First-principles data

Calculations on orthorhombic BiMg2VO6 [Pnma] with LDA yield a static relative permittivity of 13.1.

When BaTiO3 (P4mm) is measured, the volume is 12.81 Å³/atom (298 K, diffraction). With rVV10, we obtain for tetragonal BaTiO3 a volume of 13.3 Å^3/atom.

When CdGeP2 (I-42d) is measured, the band gap is 1.8 eV (chalcopyrite, 298 K). Calculations on chalcopyrite CdGeP2 with HSEsol yield a theoretical smallest direct band-gap energy Eg,dir of 1.77 eV.

Measurements on Ge3N4 (phase not stated) find a formation enthalpy of -15.1 kcal/mol, or -0.0935 eV/atom (298 K). With OFR2, we obtain for γ-Ge3N4 [Fd-3m] a formation energy of -0.09 eV/atom.